DFT results

At the r²SCAN level, LaAgMoWO8 (I-4) (remark: doubtful) shows a directional harmonic mean hole mass ⟨1/mh*⟩⁻¹ of 5.928 m0. According to r²SCAN, the (010) surface plane of CaF₄H₂ (#70) (7.5 Å film) has an ionization energy of 8.98 eV. According to r²SCAN, the (110) surface plane of full-Heusler NbNi₂Sn (8.7 Å film) has an electron work function of 4.55 eV. According to vdW-DF3-opt2, the (010) surface plane of Ti-Nb-Mo compound TiNb₂Mo₃ (#38) (11.4 Å film) has an electronic density of states near the Fermi level (within about 0.2 eV) of 1.105 states/eV per atom. At the BEEF-vdW level, the (010) surface plane of VMoAs₄ (vanadium molybdenum arsenide) (#8) (6.5 Å film) shows an electronic density of states near the Fermi level (within about 0.2 eV) of 0.450 states/eV per atom. At the PET-OMAD-S (machine-learned potential) level, GeMo₂SiV₁₂ (#202) shows a Hill-averaged shear modulus GH of 48.98 GPa, a Young's modulus E in the Hill approximation of 135.0 GPa, a max. Γ phonon freq. (computed cell) of 333.9 1/cm, a mixing enthalpy with respect to Pm3̄ V₆MoSi and Pm3̄ V₆MoGe of -1.888 meV atom⁻¹, a Poisson's ratio (Voigt–Reuss–Hill average) of 0.378 and a speed of sound (longitudinal, polycrystalline) of 5.951 km s⁻¹. At the r²SCAN+rVV10 level, an isolated sheet of germanium diiodide (GeI₂) (#166) (2 layers) shows a directional harmonic mean hole mass ⟨1/mh*⟩⁻¹ of 1.018 m0. At the DFT-LDA level, the (001) surface of ScPdP (Pnma) (3.7 Å film) shows an ionization energy of 3.96 eV. According to MS-PBEl, a neutral titanium-on-niobium antisite (Ti_{Nb}) (site 2 of 2) in Ti-Nb compound TiNb (#139) (32-atom cell, Ti-rich) (remark: doubtful: it includes the strain energy of another functional's geometry) has a formation enthalpy of 0.12 eV. At the HSE level, a (001)-oriented film of Au-Zn-Ga compound Au₅Zn₂Ga₂ (about 10 Å thick (on the ordered crystal's own axes), with Pt for the outermost Au) shows an electronic density of states near the Fermi level (within about 0.2 eV) of 0.199 states/eV per atom. According to r²SCAN, neutral boron in an interstitial position (Bᵢ) in Hf-Mn-Ir compound Hf₃MnIr₂ (#123) (24-atom cell) has an electronic density of states near the Fermi level (within about 0.4 eV) of 0.457 states/eV per atom. At the GGA-PBEsol level, the (101) surface plane of Nb₅Se₄ (niobium selenide) (#87) (12.9 Å film) shows a surface formation energy of 1.50 J m⁻². At the r²SCAN level, a substitutional tungsten impurity at the titanium site (W_{Ti}) (site 1 of 3) in Ti-Ni compound Ti₄Ni₃ (#148) (1 in 16) shows an electronic density of states near the Fermi level (within about 0.4 eV) of 1.159 states/eV per atom. At the r²SCAN level, a substitutional potassium impurity at the cesium site (K_{Cs}) in CsRb₃Cu₂P₂ (cesium rubidium copper phosphide) (#6) (1 in 4) shows an a-axis length of 6.325 Å, a lattice parameter b of 6.039 Å, a c-axis length of 6.597 Å, a ⟨d⟩ from the doped site to its 16 NNs of 3.765 Å and a ΔV/V (per-atom volumes) of -1.471 %. According to DFT-LDA, CaGaI₃ (calcium gallium iodide) (#12) has a computed Eg of 2.84 eV. According to r²SCAN, the (112̄0) surface plane of CaCu₂S₂ (calcium copper sulfide) (#164) (15.4 Å film) has an EA of 2.44 eV. According to PET-MAD-S 1.6 (machine-learned potential), Rb4BeP2 (R-3m) (remark: without LO-TO splitting) has a top zone-centre optical mode of 850 1/cm. According to SevenNet-l3i5 (machine-learned potential), the (101̄0) surface plane of GaAl₂N₃ (gallium aluminum nitride) (#157) (14.1 Å film) has a surface formation energy of 1.94 J m⁻². According to vdW-DF, the (112̄0) surface plane of Ni₂SnSb (nickel tin antimonide) (#187) (7.8 Å film) (remark: doubtful: it includes the strain energy of another functional's geometry) has a surface formation energy of 1.06 J m⁻². At the PET-OMat-S (machine-learned potential) level, the (110) surface plane of CaYS₂ (calcium yttrium sulfide) (#123) (8.3 Å film) shows a surface formation energy of 0.47 J m⁻². At the HSE level, the Pt-Ni-Cu compound Pt₄NiCu₅ (#12) shows a computed Eg of 0.00 eV. At the PET-MAD-S 1.6+D3(BJ) (machine-learned potential) level, HgCd₃S₄ (mercury cadmium sulfide) (#38) shows a Hill-averaged shear modulus GH of 12.73 GPa, a Young's modulus E in the Hill approximation of 35.69 GPa, a Poisson's ratio (Voigt–Reuss–Hill average) of 0.402, a speed of sound (longitudinal, polycrystalline) of 3.765 km s⁻¹, an aggregate shear-wave velocity VS of 1.522 km s⁻¹ and a Debye temperature ΘD from the average sound velocity of 175.1 K. At the GGA-PBEsol level, Y2PdAs2 (P63mc) shows an electronic density of states near the Fermi level (within about 0.2 eV) of 0.208 states/eV per atom. According to DFT-LDA, the (101) surface of U2SbN2 (I4/mmm) (3.6 Å film) has a net magnetic moment μ of 0.60 Bohr magnetons per atom. At the HSE level, the Mg-La-Au-Zn compound MgLaAu₄Zn₂ (#166) (remark: doubtful: it includes the strain energy of another functional's geometry) shows a formation enthalpy of -0.53 eV atom⁻¹. According to SevenNet-l3i5 (machine-learned potential), barium peroxide (BaO₂) (#71) has a cell volume per atom of 19.0 Å³ per atom. In the lab, BaO2 (I4/mmm) shows a volume of 16.33 Å³/atom (diffraction). According to r²SCAN, the (001) surface of TiAl2 (Pmmn) (8.4 Å film) has an electronic density of states near the Fermi level (within about 0.2 eV) of 0.741 states/eV per atom. At the r²SCAN level, the (001) surface plane of MnAl₂Ge (manganese aluminum germanide) (#63) (7.9 Å film) (remark: doubtful) shows an electron work function of 3.40 eV. According to PET-OMAD-S (machine-learned potential), the (010) surface of La2WO6 (Pmn21) (8.8 Å film) has a surface formation energy of 0.36 J m⁻². According to GGA-PBEsol, a neutral O vacancy (site 1 of 2) in Nb2VO6 (P42/mnm) (36-atom cell, from the pure elements) (remark: not the ground state) has a formation enthalpy of 5.90 eV. According to r²SCAN, a neutral missing lanthanum atom (v_{La}) (next to 6 P) in La₅P₄Sb (#12) (30-atom cell, from the pure elements) has a formation enthalpy of 7.50 eV. At the vdW-DF-cx level, Ir₄S₃Sb₄Se (#146) (remark: doubtful: it includes the strain energy of another functional's geometry) shows a formation enthalpy of -0.52 eV atom⁻¹.